crystal & symmetry & system & functional & remark & result & measured \\
\hline
Hf$_2$TiCN$_2$ & No. 6 & - & DFT (PBE) & - & N(E) within ~0.4 eV of E$_F$ 0.308 states/eV per atom & - \\
TlBiI$_4$ & No. 65 & - & DFT (PBE) & - & calculated smallest valence-to-conduction band gap at the same k-point 0.979 eV & - \\
Te & No. 221 & ε$_{biax}$ = -3.6% in the (001) plane & r2SCAN+D3(BJ) & doubtful: it includes the strain energy of another functional's geometry & elastic strain energy 11.81 meV/atom & - \\
MgPbO$_3$ & No. 62 & external pressure of 5 GPa & HSE06@PBE & - & calculated band-gap energy 1.74 eV & - \\
Rh$_2$NiAgAl$_{12}$ & No. 139 & external pressure of 2 GPa & DFT (PBEsol) & - & cell length a 3.972 Å; length of lattice vector c 29.87 Å; density 4.904 g/cm3; mean NN distance 2.654 Å; shortest Ag nearest-neighbour distance 2.649 Å; distance from Ag to its farthest first-shell neighbor 2.809 Å & - \\
ZrNbN$_2$ & No. 123 & +1% (001) biaxial strain, out-of-plane dimension fixed & DFT (PBEsol) & - & N(E) within ~0.2 eV of E$_F$ 0.448 states/eV per atom; elastic strain energy 4.884 meV/atom; ⟨σ$_∥$⟩ (tension positive) 7.035 GPa & - \\
HgBe$_3$S$_3$Se & No. 156 & - & PBE0@PBE & - & calculated band-gap energy 1.72 eV & - \\
L12 AuCu3 & Pm-3m & +2% uniaxial strain along [001] & DFT (PBEsol) & - & lowest Γ-point phonon frequency excluding acoustic modes (imaginary reported as negative) 117.8 1/cm & - \\
ZrSnS$_2$Se$_2$ & - & two-dimensional crystal, uniaxially strained by -2% along a shortest lattice vector & DFT (PBE) & doubtful & WF 5.89 eV & - \\
CoAuCu & No. 156 & - & DFT (PBE) & - & net magnetic moment μ 0.00 μB/atom & - \\
FePd & No. 194 & - & DFT (PBE) & - & cell volume per atom 13.9 Å^3/atom & - \\
PbTiO2Se & P4/mmm & - & MACE-MPA-0+D3(BJ) (machine-learned potential) & - & shear modulus (VRH average) 54.75 GPa; Young's modulus (Voigt–Reuss–Hill average) 140.6 GPa; C$_{11}$ 240.9 GPa; C$_{12}$ 118.4 GPa; C$_{13}$ 30.12 GPa; C$_{33}$ 176.3 GPa & - \\
Li$_{13}$Sn$_5$ & No. 164 & external pressure of 9 GPa & SevenNet-0 (machine-learned potential) & - & cell volume per atom 15.0 Å^3/atom & Li13Sn5 (P-3m1) at ambient pressure: volume 18.20 Å³/atom (diffraction) \\
CuAl & P-6m2 & -0.75% uniaxial strain along [0001] & EAM (force field) & - & cell volume per atom 12.8 Å^3/atom & unstrained CuAl (C2/m): volume 14.03 Å³/atom (diffraction) \\
HgZnCl4 & - & sheet, +0.75% uniaxial strain in its plane, at right angles to a shortest lattice vector & HSE06@PBE & - & calculated smallest valence-to-conduction band gap at the same k-point 3.806 eV & - \\
Cs$_3$Cl$_2$I & No. 187 & - & HSE06@PBE & - & calculated smallest valence-to-conduction band gap at the same k-point 4.607 eV & - \\
Al$_2$CS & No. 160 & - & HSE06@PBE & - & calculated smallest valence-to-conduction band gap at the same k-point 2.782 eV & - \\
CuAu-type InGaP$_2$ & - & - & TPSS & - & cell volume per atom 23.3 Å^3/atom & - \\
monoclinic AuAlSb4O12 & P2/m, No. 10 & biaxial ε∥ = +1.6%, (010) plane & AM05 & doubtful & N(E) within ~0.4 eV of E$_F$ 0.099 states/eV per atom & - \\
HfSnS$_4$ & No. 74 & ε$_{biax}$ = -1.5% in the (010) plane & MACE-MPA-0 (machine-learned potential) & - & elastic strain energy 3.130 meV/atom; ⟨σ$_∥$⟩ (tension positive) -1.417 GPa & - \\
MgS$_2$ & No. 166 & [0001], [1$\bar{1}$00] shear strain component = +4.5% & DFT (PBEsol) & - & calculated smallest valence-to-conduction band gap at the same k-point 1.004 eV & - \\
BaTi$_2$SnS$_6$ & No. 123 & external pressure of 1 GPa & DFT (r2SCAN) & doubtful & N(E) within ~0.2 eV of E$_F$ 0.187 states/eV per atom & - \\
HfZrO4 & P-4m2 & +3% shear strain between [001] and [110] & MACE-MPA-0+D3(BJ) (machine-learned potential) & - & lowest Γ-point phonon frequency excluding acoustic modes (imaginary reported as negative) 75.59 1/cm & - \\
MgAl$_2$HfO$_6$ & No. 123 & - & r2SCAN+rVV10 & - & bulk modulus B$_0$ 225 GPa & - \\